- VTe$_{2}$ (P-3m1): DFT-LDA (remark: doubtful) atomic volume 22.7 Å^3/atom; vs experiment: VTe2 (C2/m): volume = 24.47 Å³/atom (diffraction)
- hexagonal Y$_{2}$O$_{3}$ (P-3m1): MS1 atomic volume 13.7 Å^3/atom; vs experiment: Y2O3 (Ia-3): volume = 14.87 Å³/atom (diffraction)
- TiCuAu (P6/mmm), (1+1) SL: PET-OMat-S (machine-learned potential) atomic volume 15.5 Å^3/atom
- RbZnAs (P6$_{3}$/mmc): PET-MAD-S 1.6+D3(BJ) (machine-learned potential) atomic volume 27.6 Å^3/atom
- Ti$_{2}$Cu$_{5}$Ni$_{5}$ (Pmma), (2+2) SL: r2SCAN meta-GGA atomic volume 11.6 Å^3/atom
- C15 ZrMn$_{2}$ (Fd-3m): PET-OMat-S (machine-learned potential) atomic volume 14.5 Å^3/atom
- TaIrP (Pnma): MACE-MPA-0 (machine-learned potential) atomic volume 14.5 Å^3/atom
- ordered GeSe$_{0.5}$Te$_{0.5}$ (Pm): r2SCAN+rVV10 atomic volume 26.9 Å^3/atom